Calculations on MnPt2Ga (Fm-3m) with MACE-MPA-0 (machine-learned potential) yield a volume per atom of 15.1 Å³/atom. With r2SCAN, we obtain for IrCoNi2Si8 (R-3m) (at 6 GPa) a volume per atom of 13.0 Å³/atom. Calculations on beta-Mn2V2O7 (C2/m) with MN15 yield a volume per atom of 12.7 Å³/atom. Measurements on it find a volume of 12.85 Å³/atom (diffraction). With SevenNet-l3i5 (machine-learned potential), we obtain for Mg2Y3Al (P-3m1, no. 164) a volume per atom of 25.9 Å³/atom. With r2SCAN, we obtain for BaCu2O2 (I41/amd) a volume per atom of 16.5 Å³/atom. As measured, it has a volume of 16.48 Å³/atom (diffraction). With SevenNet-0+D3(BJ) (machine-learned potential), we obtain for H4GeNBr3 (R3, no. 146) a volume per atom of 20.1 Å³/atom. With MACE-MPA-0 (machine-learned potential), we obtain for NaLiSn4Cl10 (I422) a volume per atom of 28.3 Å³/atom. Calculations on NaLiCuF6 (P312, no. 149) with SevenNet-0 (machine-learned potential) yield a volume per atom of 12.3 Å³/atom. With PBEsol, we obtain for NpBi2 (Cmce) a volume per atom of 28.6 Å³/atom. With PBEsol, we obtain for Bi2O2Te (I4/mmm) (+1.6% biaxial strain in the (100) plane) a volume per atom of 20.2 Å³/atom. Calculations on Sc4PtNi2Sn (R-3m, no. 166) with vdW-DF-cx yield a volume per atom of 17.5 Å³/atom. Calculations on Zr5TiGa2C2 (Amm2, no. 38) with HSE06 yield a volume per atom of 17.1 Å³/atom. With MACE-MPA-0 (machine-learned potential), we obtain for fct CoPt (+4.5% biaxial strain in the (001) plane) a volume per atom of 14.0 Å³/atom. Experiment gives unstrained CoPt (P4/mmm) a volume of 13.34 Å³/atom (diffraction). With BEEF-vdW, we obtain for RuIr (Pmma, no. 51) a volume per atom of 14.3 Å³/atom. Calculations on AgCuBr6 (P312, no. 149) with r2SCAN yield a volume per atom of 25.6 Å³/atom. Calculations on Cu5SnPb (P4/mmm, no. 123) with PBEsol yield a volume per atom of 15.8 Å³/atom. Calculations on Y4Sb3Bi (Pmmm, no. 47) with r2SCAN yield a volume per atom of 30.4 Å³/atom. Calculations on Ge2N2O (Imm2) with r2SCAN+rVV10 yield a volume per atom of 13.6 Å³/atom. In the lab, Ge2N2O (Cmc21) shows a volume of 13.68 Å³/atom (diffraction). With PBEsol, we obtain for InGaB2As4 (P1) (+1.5% biaxial strain in the (001) plane) a volume per atom of 19.2 Å³/atom. Calculations on Re5Fe (Cmmm, no. 65) with r2SCAN yield a volume per atom of 14.2 Å³/atom. Calculations on Ba2AgAu4Sb3 (P-4m2) with MACE-MPA-0 (machine-learned potential) yield a volume per atom of 26.8 Å³/atom. Calculations on RaSrBiSbO6 (F-43m, no. 216) with PET-MAD-S 1.6 (machine-learned potential) yield a volume per atom of 15.9 Å³/atom. Calculations on CH7N7O4 (Pc, no. 7) (at 3 GPa) with r2SCAN+D3(BJ)-ATM yield a volume per atom of 8.0 Å³/atom. Experimentally, CH7N7O4 (Pc) at ambient pressure has a volume of 9.59 Å³/atom (293 K, diffraction). With vdW-DF-cx, we obtain for CdGeMg2O4 (Pmm2, no. 25) (remark: doubtful: it relaxed to a cell whose proportions differ from the given one's by over 8%) a volume per atom of 12.8 Å³/atom. Calculations on MgGa3 (Pm-3m, no. 221) with r2SCAN yield a volume per atom of 17.8 Å³/atom. With r2SCAN, we obtain for Bi2ScS4Cl (C2/m, no. 12) a volume per atom of 23.8 Å³/atom. With r2SCAN+D3(BJ), we obtain for CClAs (I4mm) (at 1.5 GPa) a volume per atom of 27.6 Å³/atom. Calculations on β-gallium(II) sulfide (at 4 GPa) with SevenNet-0+D3(BJ) (machine-learned potential) yield a volume per atom of 19.5 Å³/atom. Measurements on GaS (P63/mmc) at ambient pressure find a volume of 21.57 Å³/atom (diffraction). Calculations on Ag2As2S7 (C2/m, no. 12) with PET-MAD-S 1.6 (machine-learned potential) yield a volume per atom of 24.8 Å³/atom. Calculations on Hg3SeTe2 (I-4m2, no. 119) with r2SCAN yield a volume per atom of 33.5 Å³/atom. Calculations on MgIn2 (I4/mmm, no. 139) (+3% uniaxial strain along [110]) with MACE-MPA-0 (machine-learned potential) yield a volume per atom of 24.9 Å³/atom. With PBEsol, we obtain for Ta2IrNi8 (C2/m, no. 12) (-0.75% biaxial strain in the (001) plane) a volume per atom of 11.8 Å³/atom.